## TaMn2 (space group P6_3/mmc), -0.8% isotropic strain within the (0001) plane
CHGNet 0.3.0 (machine-learned potential) results
remark: without LO-TO splitting
ω_max(Γ): 229 cm^-1

## GeSiO4 (space group Cmmm)
PBE+D3(BJ) results
V/N: 8.8 A^3/atom

## TiCoPtAl (space group Pmmm), -2.4% isotropic strain within the (001) plane
MACE-MPA-0 (machine-learned potential) results
V/N: 13.5 A^3/atom

## AuScSn2O6 (space group Pmm2)
PBEsol results
V/N: 13.5 A^3/atom

## Ge3C (space group P6_3mc)
GFN1-xTB (tight binding) results
G_H: 31.60 GPa
VRH Young's modulus: 85.34 GPa
elastic stiffness constant C11: 124.8 GPa
elastic stiffness constant C12: 86.38 GPa
elastic stiffness constant C13: 58.70 GPa
elastic stiffness constant C33: 205.6 GPa

## CaHCl (space group P63/mmc)
PBE results
remark: without LO-TO splitting
ω_max(Γ): 1036 cm^-1

## germanium(II) sulfide (space group R3m), -3% isotropic strain within the (0001) plane
rev-vdW-DF2 results
perpendicular strain ε_⊥ along the (0001) normal: 4.590 %

## CdNi3O4 (space group C2/m)
PBE results
density of states N(E) averaged over approximately E_F ± 0.4 eV: 0.199 states/eV per atom
max. atomic spin moment m_s: 1.549 μB

## AlBN2 (space group C2/m), at 1.5 GPa
HSE06@PBE results
calculated VBM–CBM gap: 4.37 eV

## LaHfNO2 (space group I212121)
HSE06@PBE results
calculated minimum direct energy gap: 3.981 eV
experimental value: LaHfNO2 (Pnma): band gap 3.35 eV

## Fe2Co2PtNi (space group P4mm)
MACE-MPA-0 (machine-learned potential) results
E_form: -0.05 eV per atom

## Co4GeSi3 (space group P2_1), +1.2% uniaxial strain parallel to [010]
r²SCAN results
density of states N(E) averaged over approximately E_F ± 0.4 eV: 0.506 states/eV per atom
strain energy: 1.121 meV per atom
uniaxial stress (tension positive): 2.758 GPa

## Ru2GeSi (space group P2_1), +1.6% uniaxial strain parallel to [001]
PET-OMAD-S (machine-learned potential) results
V/N: 13.5 A^3/atom

## Ni4SiGe (space group P-6m2)
PBE results
E_form: -0.38 eV per atom

## Ru4Ir3 (space group P3m1)
LDA results
density of states N(E) averaged over approximately E_F ± 0.4 eV: 0.876 states/eV per atom

## wurtzite magnesium monoxide (space group P6_3mc), +2.4% uniaxial strain parallel to [0001]
PBEsol results
lowest zone-center optical phonon frequency (negative if imaginary): 179.1 cm^-1